[MACE-MPA-0 (machine-learned potential)] CrO in No. 131, -2.4% biaxial strain parallel to (001) (remark: doubtful: it relaxed to a cell whose proportions differ from the given one's by over 8%): atomic volume = 12.5 Å³ per atom
[PET-OMat-S (machine-learned potential)] Sc2MnPt9 in No. 139, I4/mmm site ordering, fraction of unlike pairs = 56%: ΔE relative to the P4/mmm configuration = 5.097 meV/atom
[r²SCAN] Ca2Ir3Sn in No. 166: density = 11.16 g/cm3, mean nearest-neighbor separation = 2.842 Å, unit cell dimension a = 5.568 Å, c lattice constant = 12.90 Å, mean bond length between the Sn site and its 6 nearest neighbours = 2.684 Å
[r²SCAN] Lu2ScNbO7 in No. 63: density = 7.388 g/cm3, mean nearest-neighbor separation = 2.064 Å, unit cell dimension a = 10.34 Å, lattice parameter b = 7.199 Å, c lattice constant = 7.243 Å, mean bond length between the Sc site and its 8 nearest neighbours = 2.426 Å
[r²SCAN] Hf4Ga2GeC in No. 164: density = 11.02 g/cm3, mean nearest-neighbor separation = 2.628 Å, unit cell dimension a = 3.231 Å, c lattice constant = 15.64 Å, average distance from the Hf site to the atoms in its nearest-neighbour shell = 2.885 Å
[SevenNet-l3i5 (machine-learned potential)] Hf2Mn3Fe in No. 166: atomic volume = 14.3 Å³ per atom
[DSH] TeO2 in No. 113: computed energy gap = 4.78 eV; vs experiment: TeO2 (α, P41212): optical gap 3.75 eV
[MACE-MPA-0 (machine-learned potential)] CsCoCl3 in No. 194, +0.75% biaxial strain parallel to (0001): atomic volume = 28.7 Å³ per atom; vs experiment: unstrained CsCoCl3 (P63/mmc): volume 27.09 Å³/atom (diffraction)
[HSE06] CaTiH6 in No. 166: formation energy from the elements = -0.09 eV per atom
[r2SCAN+rVV10] TiMoReS6 in No. 156, P = 1 GPa: atomic volume = 17.8 Å³ per atom
[PBEsol] HfTiAu8Zn6 in No. 65: atomic volume = 15.9 Å³ per atom
[vdW-DF3-opt1] VAs2 in No. 139: bulk modulus B = 94 GPa
[r²SCAN] Pt2Ni3Al5 in No. 10: density of electronic states g(E) within roughly 0.2 eV on either side of the Fermi level = 0.338 states/eV per atom
[r²SCAN] Mn4Se2STe in No. 121 (remark: not the ground state): total magnetic moment per atom = 2.50 μB/atom
[DD-RSH-CAM] C14H8S6 in No. 14: computed energy gap = 2.60 eV
[HSE06+D3] Ag2TeI6 in No. 148: bulk modulus B = 11 GPa